Calculated properties

Formula	Space group	Case	measured	Theory	Remark	Result
IrIn$_6$ intermetallic	P4/mmm, no. 123	+1.5% isotropic strain within the (110) plane	-	r2SCAN	-	out-of-plane strain ε$_⊥$ for the (110) orientation -1.964 %
magnesium zinc oxide (MgZn$_2$O$_3$)	I$\bar{4}$m2, no. 119	pressure: 8 GPa	-	r2SCAN	-	ΔV/V -4.946 %
lanthanum titanium oxide (La$_4$Ti$_3$O$_{12}$)	R$\bar{3}$, no. 148	-1.2% isotropic strain within the (11$\bar{2}$0) plane	unstrained La4Ti3O12 (R-3): volume = 12.33 Å³/atom (diffraction)	r2SCAN	-	V/N 12.1 Å^3/atom
chalcopyrite silver thioaluminate	-	-	band gap = 3.19 eV (the energy of the direct band-edge exciton, at 300 K, by thermoreflectance spectroscopy, on a single crystal)	HSE06	-	calculated E$_g$ 3.18 eV
Zr$_4$RhCu intermetallic	Cmmm, no. 65	-	-	rev-vdW-DF2	-	V/N 19.1 Å^3/atom
ZrNiAuAl	P-3m1	-	-	HSE06	-	calculated E$_g$ 0.00 eV
Ba2HfPdO6	Fm-3m	-	-	HLE17	doubtful	harmonic mean of the directional hole effective masses 3.682 m_e
SnO$_2$ (tin(IV) oxide)	Ibam, no. 72	-	SnO2 (P42/mnm): volume = 11.92 Å³/atom (diffraction)	vdW-DF3-opt2	-	V/N 17.4 Å^3/atom
MnOsAl intermetallic	P4/nmm, no. 129	-2% strain applied along the [100] axis	-	PET-OMat-S (machine-learned potential)	without LO-TO splitting	ω$_{max}$(Γ) 360 cm-1
SnSiGe$_2$	P3m1, no. 156	+4.5% strain applied along the [1$\bar{1}$00] axis	-	r2SCAN	-	lattice parameter a 4.261 angstrom; c-axis length 20.10 angstrom; calculated density 4.735 g/cm^3; avg. NN distance r$_{NN}$ 2.483 angstrom; shortest Sn–neighbor distance in the first coordination shell 2.596 angstrom; longest Sn bond length in the first coordination shell 2.660 angstrom
TiNb$_2$Fe$_2$Pd intermetallic	I4mm, no. 107	-	-	r2SCAN	-	calculated density 8.707 g/cm^3; avg. NN distance r$_{NN}$ 2.607 angstrom; lattice parameter a 4.076 angstrom; c-axis length 20.74 angstrom; average distance between Ti and its 8 nearest neighbours 2.620 angstrom; average distance between Nb and its 8 nearest neighbours 2.703 angstrom
MnCoRuSn intermetallic	Pmmm, no. 47	-	-	SCAN+rVV10	-	average DOS within approximately ±0.4 eV of the Fermi level 0.638 states/eV per atom; near-E$_F$ spin polarization 0.07 %; largest on-site spin moment 3.694 μ_B